Calculated properties

tetragonal GaCuSiSe4 [#82], Cd on the Ga site (Cd_Ga), site fraction 1/5 by HSE06 -> calculated maximum gap around the Fermi energy 2.522 eV, calculated occupied-unoccupied gap 0.000 eV
monoclinic Ga2O3 by r2SCAN+D3(BJ)-ATM -> calculated maximum gap around the Fermi energy 3.070 eV, calculated occupied-unoccupied gap 3.070 eV [experiment: band gap 4.6 eV (β)]
trigonal Sn2TeS6 [#162], N on the S site (N_S), site fraction 1/18 by optB88-vdW -> calculated maximum gap around the Fermi energy 0.578 eV, calculated occupied-unoccupied gap 0.000 eV
Sr3ZnPtO6 [R-3c], B substituting for Zn, 1 in 4 by Hartree-Fock -> calculated maximum gap around the Fermi energy 5.092 eV, calculated occupied-unoccupied gap 3.341 eV
monoclinic NbLiO3 [#6], Re on the Nb site (Re_Nb), site fraction 1/6 by HSE06 -> calculated maximum gap around the Fermi energy 2.034 eV, calculated occupied-unoccupied gap 1.527 eV [experiment: undoped NbLiO3 (R3c): band gap 4.0 eV (approximate value)]
tetragonal AuCuRb2Cl2Br4 [#139] by GGA-PBEsol -> calculated maximum gap around the Fermi energy 1.256 eV, calculated occupied-unoccupied gap 0.450 eV
tetragonal Ga2SiTe [#122], Ge on the Si site (Ge_Si), site fraction 1/8 by HSE06 -> calculated maximum gap around the Fermi energy 1.378 eV, calculated occupied-unoccupied gap 1.378 eV
rhombohedral ZrV2MnO6 [#146], Mg on the vanadium site (Mg_V) (site 1 of 2), site fraction 1/8 by HSE06 (remark: doubtful) -> calculated maximum gap around the Fermi energy 1.727 eV
wolframite-type VInO4, W on the vanadium site (W_V), site fraction 1/4 by LAK -> calculated maximum gap around the Fermi energy 2.065 eV, calculated occupied-unoccupied gap 0.000 eV
orthorhombic Al2In5Sb7 [#44], As on the Sb site (As_Sb) (site 3 of 4), site fraction 1/14 by r²SCAN -> calculated maximum gap around the Fermi energy 0.454 eV, calculated occupied-unoccupied gap 0.454 eV
MgAl2O4 spinel [Fd-3m], Ge substituting for Al, 1 in 16 by DSH -> calculated maximum gap around the Fermi energy 4.771 eV, calculated occupied-unoccupied gap 2.817 eV, total spin moment m_s of the cell 1 μ_B, maximum local spin moment 0.302 μ_B
rhombohedral Sb2Se2Te [#166], S on the Te site (S_Te), site fraction 1/7 by HSE06+D3(BJ) -> calculated maximum gap around the Fermi energy 0.692 eV, calculated occupied-unoccupied gap 0.692 eV
orthorhombic ZnInYS3 [#63] by HISS -> calculated maximum gap around the Fermi energy 2.870 eV, calculated occupied-unoccupied gap 2.870 eV
tetragonal Ta2BaO6 [#123] by DD-r2SCANH -> calculated maximum gap around the Fermi energy 4.294 eV, calculated occupied-unoccupied gap 4.294 eV [experiment: Ta2BaO6 (orthorhombic): band gap 4.1 eV]
monoclinic V2BeO6 [#5], N on the O site (N_O) (site 3 of 3), x_N = 8.33% by r²SCAN -> calculated maximum gap around the Fermi energy 1.390 eV, calculated occupied-unoccupied gap 1.390 eV
PtSe2Br2, neutral Br monovacancy (V_Br) in a sheet, 20 atoms per supercell by HISS -> calculated maximum gap around the Fermi energy 1.149 eV, calculated occupied-unoccupied gap 1.149 eV, total spin moment m_s of the cell 1 μ_B, maximum local spin moment 0.398 μ_B
rhombohedral Al3Ga4P3As4 [#160], neutral P self-interstitial (P_i), 42 atoms per supercell by r2SCAN+rVV10 (remark: doubtful) -> calculated maximum gap around the Fermi energy 0.616 eV
monoclinic Ga5In2P4As3 [#8], neutral P monovacancy (V_P) (site 3 of 4), 28 atoms per supercell by HSE06 -> calculated maximum gap around the Fermi energy 0.532 eV, calculated occupied-unoccupied gap 0.000 eV
In2S3 [R-3c], Au substituting for In, 1 in 12 by HSE06 -> calculated maximum gap around the Fermi energy 1.303 eV, calculated occupied-unoccupied gap 1.303 eV [experiment: undoped In2S3 (beta, tetragonal, I41/amd): band gap 2.0 eV (single crystal, optical absorption)]
tetragonal ordered Cd0.5Zn0.5S [#115] by r²SCAN -> calculated maximum gap around the Fermi energy 1.917 eV, calculated occupied-unoccupied gap 1.917 eV
c-Hf3N4 by GGA-PBEsol -> calculated maximum gap around the Fermi energy 1.017 eV, calculated occupied-unoccupied gap 1.017 eV [experiment: band gap 1.8 eV (cubic (c-Hf3N4))]
GaAl5As2Sb4 [P3m1] by HSE06 -> calculated maximum gap around the Fermi energy 0.837 eV, calculated occupied-unoccupied gap 0.837 eV
alpha-Li2O, Ag on the Li site (Ag_Li), site fraction 1/32 by WC -> calculated maximum gap around the Fermi energy 3.703 eV, calculated occupied-unoccupied gap 3.703 eV [experiment: undoped Li2O (Fm-3m): band gap 8.0 eV]
trigonal ordered GaP0.875As0.125 [#156] by sX-LDA -> calculated maximum gap around the Fermi energy 1.504 eV, calculated occupied-unoccupied gap 1.504 eV
tetragonal Sr2Ba2Sb2O [#139], Bi on the Sb site (Bi_Sb), site fraction 1/10 by r²SCAN -> calculated maximum gap around the Fermi energy 0.868 eV, calculated occupied-unoccupied gap 0.868 eV
trigonal LiKSO4 [#159], Cd on the Li site (Cd_Li), site fraction 1/6 by DD-r2SCANH (remark: doubtful) -> calculated maximum gap around the Fermi energy 4.279 eV
tetragonal ordered Cs1.5Rb0.5Te [#115], Sb on the Te site (Sb_Te), site fraction 1/8 by HSE06 (remark: doubtful) -> calculated maximum gap around the Fermi energy 1.004 eV
orthorhombic AgCs4I3 [#65] by HSE06 -> calculated maximum gap around the Fermi energy 2.633 eV, calculated occupied-unoccupied gap 2.633 eV
monoclinic ordered AlAs0.4Sb0.6 [#8] by r2SCAN+rVV10 -> calculated maximum gap around the Fermi energy 1.022 eV, calculated occupied-unoccupied gap 1.022 eV
In6GaP7 [P1] by r2SCAN+rVV10 -> calculated maximum gap around the Fermi energy 1.200 eV, calculated occupied-unoccupied gap 1.200 eV
monoclinic ZrAg2K2S4 [#5] by TM -> calculated maximum gap around the Fermi energy 1.971 eV, calculated occupied-unoccupied gap 1.971 eV
rhombohedral Zn2CdBeS4 [#160], Sb on the S site (Sb_S) (next to 1 Be and 3 Zn), site fraction 1/16 by HSE06 (remark: doubtful: a missing or small moment may come from starting with too little spin, or none) -> calculated maximum gap around the Fermi energy 1.525 eV, calculated occupied-unoccupied gap 0.000 eV, total spin moment m_s of the cell 0.000 μ_B, maximum local spin moment 0.000 μ_B